Hf2CrMn3 (R-3m, no. 166), ε_[1-100] = -1.5%, uniaxial
functional: DFT (r2SCAN)
remark: doubtful; without LO-TO splitting
top zone-centre optical mode: 347 1/cm

Ba3Sr (Cmmm, no. 65)
functional: hybrid DFT (HSE06)
remark: without LO-TO splitting
top zone-centre optical mode: 79 1/cm

TaW2Mo (F-43m, no. 216)
functional: DFT (LDA)
remark: without LO-TO splitting
top zone-centre optical mode: 232 1/cm

PbSc2GeO6 (R3, no. 146), keeping the PbSc2SnO6 lattice
functional: DFT (r2SCAN)
remark: without LO-TO splitting
top zone-centre optical mode: 635 1/cm

Bi3Sb2Se (P-3m1, no. 164)
functional: PET-MAD-S 1.6 (machine-learned potential)
remark: without LO-TO splitting
top zone-centre optical mode: 137 1/cm

caesium bismuth bromide (P-3m1, no. 164), (0001)-plane biaxial strain: -1.5%
functional: DFT (r2SCAN)
remark: without LO-TO splitting
top zone-centre optical mode: 192 1/cm
experiment: unstrained Cs3Bi2Br9 (P-3m1): highest zone-centre phonon = 191.1 cm⁻¹ (powder, 295 K, Raman scattering)

RuPt (P4/mmm, no. 123), +6.75% shear, axes [100] and [001]
functional: PBEsol+SOC
remark: without LO-TO splitting
top zone-centre optical mode: 234 1/cm

Pb5S4Te (C2/m, no. 12)
functional: PET-OMAD-S (machine-learned potential)
remark: without LO-TO splitting
top zone-centre optical mode: 206 1/cm

Rh4PtAl5 (P4/mmm, no. 123)
functional: PET-MAD-S 1.6 (machine-learned potential)
remark: without LO-TO splitting
top zone-centre optical mode: 398 1/cm

Ti6In2N (P-3m1, no. 164)
functional: DFT-PBEsol
remark: without LO-TO splitting
top zone-centre optical mode: 575 1/cm

KAuF6 (R-3), on the lattice of RbAuF6
functional: DFT-PBEsol
remark: without LO-TO splitting
top zone-centre optical mode: 611 1/cm

InTaTe4 (P2/c)
functional: DFT-PBEsol
remark: without LO-TO splitting
top zone-centre optical mode: 168 1/cm

Ag2SiTeO6 (R3, no. 146)
functional: MACE-MPA-0 (machine-learned potential)
remark: without LO-TO splitting
top zone-centre optical mode: 672 1/cm

MgCd4Se2Te3 (R3m, no. 160), under an applied pressure of 4 GPa
functional: DFT (r2SCAN)
remark: without LO-TO splitting
top zone-centre optical mode: 303 1/cm

Sr5ZnO6 (C2/m)
functional: DFT-PBEsol
remark: without LO-TO splitting
top zone-centre optical mode: 448 1/cm

Cr4Ru (I4/m), +2% biaxial strain in the (001) plane
functional: DFT (r2SCAN)
remark: without LO-TO splitting
top zone-centre optical mode: 292 1/cm

NaMnSe2 (I-4m2, no. 119)
functional: hybrid DFT (HSE06)
remark: without LO-TO splitting
top zone-centre optical mode: 258 1/cm

KSbS2 (C2/c, no. 15), ε_[010] = +0.75%, uniaxial
functional: DFT-PBEsol
remark: without LO-TO splitting
top zone-centre optical mode: 322 1/cm

Hf2RhCu3 (P4mm, no. 99), under an applied pressure of 4 GPa
functional: PET-OMat-S (machine-learned potential)
remark: without LO-TO splitting
top zone-centre optical mode: 202 1/cm

ZrAuCuAl (F-43m, no. 216)
functional: MACE-MPA-0 (machine-learned potential)
remark: without LO-TO splitting
top zone-centre optical mode: 224 1/cm

PdTeO3 (P2_1/m, no. 11), (001)-plane biaxial strain: +1%
functional: rVV10
remark: without LO-TO splitting
top zone-centre optical mode: 623 1/cm

L12 Pt3Ag, (001)-plane biaxial strain: +2.4%
functional: DFT-PBEsol
remark: without LO-TO splitting
top zone-centre optical mode: 204 1/cm

cadmium gallium oxide (Fd-3m, no. 227), keeping the ZnGa2O4 lattice
functional: DFT-PBEsol
remark: without LO-TO splitting
top zone-centre optical mode: 791 1/cm

Ga4AlBN6 (R3, no. 146)
functional: hybrid DFT (HSE06)
remark: without LO-TO splitting
top zone-centre optical mode: 811 1/cm